Simulation summary

[LDA] GeBi2Sb2Te7 (P-3m1), +3% uniaxial strain along [11-20]: volume = 31 Å³/atom
[MACE-MPA-0 (machine-learned potential)] rhombohedral NbZrCSi (No. 160): lowest optical phonon at the zone centre (negative if imaginary) = 126.1 cm⁻¹
[r2SCAN] orthorhombic Si₈CGe₇ (No. 38), uniaxial strain ∥ [100]: -2%: lattice constant a = 3.745 Å, lattice constant b = 15.25 Å, lattice constant c = 10.86 Å, density = 3.990 g/cm³, mean distance to the nearest neighbour = 2.263 Å, shortest distance from Si to its first shell of neighbours = 1.949 Å
[PET-MAD-S 1.6+D3(BJ) (machine-learned potential)] orthorhombic BaCl₂: volume = 29 Å³/atom [lab value: volume = 29.24 Å³/atom (diffraction)]